Computed values

With vdW-DF-cx, we obtain for Al2MgGeN4 (I-42m) a bulk modulus K of 167 GPa.
With BEEF-vdW, we obtain for CuSeO3 (P-1) (on the lattice of AgSeO3) (remark: doubtful: it relaxed to a cell whose proportions differ from the given one's by over 8%) a total magnetic moment per atom of 0.20 μB per atom. Experiment gives unstrained CuSeO3 (Pnma) a saturation moment per atom of 0.16 μB (powder, SQUID magnetometry in 1 T).
With DFT-PBEsol, we obtain for Ti2TaSiC4 (P3m1) a formation energy of -0.08 eV per atom.
With DFT-PBEsol, we obtain for NaLiSO4 (I-4) a wavenumber of the lowest-lying optical phonon at the Brillouin zone centre (negative if imaginary) of 104.8 cm^-1, an orientationally averaged electronic relative permittivity ε_r,∞ of 2.138, an isotropically averaged refractive index n(λ → ∞) of 1.462 and a n_e − n_o of 0.004. When NaLiSO4 (P31c) is measured, the refractive index is 1.495 (powder, at 589 nm, along c, grain immersion in white light).
With PET-OMat-S (machine-learned potential), we obtain for Al4InP5 (Imm2) an arithmetic mean of the Voigt and Reuss shear moduli of 43.44 GPa, a polycrystalline Young's modulus (Hill) of 109.8 GPa, a Voigt-Reuss-Hill Poisson ratio ν_VRH of 0.264, an estimated Vickers hardness (empirical correlation) of 6.560 GPa, a v_L (polycrystal) of 6.867 km s⁻¹ and a transverse sound velocity v_t of the polycrystalline aggregate of 3.890 km s⁻¹.
Calculations on NbGaBa2O6 (Fm-3m) with DFT-r2SCAN (remark: without LO-TO splitting) yield a highest phonon wavenumber at q = 0 (without LO–TO splitting) of 769 cm^-1.
With DFT-r2SCAN, we obtain for Mg2ZnO3 (Immm) an average volume per atom of 9.4 Å³ per atom.
Calculations on AlIn3P2As2 (P3m1) (-3% uniaxial strain along [1-100]) with GFN1-xTB (tight binding) yield a strain energy of 4.010 meV/atom and a tension-positive uniaxial stress of -1.659 GPa.
With DFT-r2SCAN, we obtain for CdZn3O8 (R-3) a calculated bandgap energy of 2.66 eV.
Calculations on Ra4SO3 (C2/m) with DFT-PBEsol yield a bulk modulus K of 39 GPa.
With evGW0@r²SCAN, we obtain for CaMgHf2O6 (Imm2) a calculated minimum direct energy gap of 6.037 eV.
Calculations on tetragonal BaO2 (I4/mmm) (+4.5% shear strain between [001] and [110]) with DFT-HSE06 yield a calculated minimum direct energy gap of 3.794 eV, a strain energy of 3.446 meV/atom and a tangential stress of 1.499 GPa.
Calculations on Zn3CaSSe3 (P3m1) with DFT-PBEsol yield an orientationally averaged electronic relative permittivity ε_r,∞ of 6.279 and an isotropically averaged refractive index n(λ → ∞) of 2.506.
Calculations on Ga4Si (I4/m) with DFT-HSE06 yield an average volume per atom of 17.7 Å³ per atom.
Calculations on L12 AuAg3 (Pm-3m) with DFT-r2SCAN yield a formation energy of -0.06 eV per atom.
With DFT-PBEsol, we obtain for In8As7Sb (P-4m2) a calculated bandgap energy of 0.00 eV.
Calculations on Al5PSb4 (R3m) with DFT (LDA) yield an effective mass of electrons of 0.15 m_0.
With DFT-PBEsol, we obtain for AgMgRbTe2 (I-4m2) (-0.5% uniaxial strain along [001]) (remark: without LO-TO splitting) a highest phonon wavenumber at q = 0 (without LO–TO splitting) of 254 cm^-1.
With DFT-r2SCAN, we obtain for PtCaSiGe2 (I4mm) (+1.2% biaxial strain in the (110) plane) a lattice strain Δd/d_0 of the (110) planes of -1.341 %.
With DFT-r2SCAN, we obtain for VHfCa2Sb4 (P2/m) (on the lattice of Ca2HfZrSb4) (remark: without LO-TO splitting) a highest phonon wavenumber at q = 0 (without LO–TO splitting) of 188 cm^-1.
With DFT-r2SCAN, we obtain for ZnNaAsO4 (I-4) (remark: doubtful: two programs disagree under PBEsol) a lattice thermal conductivity parallel to c (300 K) of 2.510 W/m-K.
With DD-r²SCANH, we obtain for ScAl2N3 (Cmc21) a calculated bandgap energy of 4.55 eV.
With BLYP, we obtain for TiAg2Sb (P4/mmm) an average volume per atom of 20.4 Å³ per atom.
Calculations on VAg2CdS4 (I-4) with DFT-PBEsol yield a wavenumber of the lowest-lying optical phonon at the Brillouin zone centre (negative if imaginary) of 34.82 cm^-1.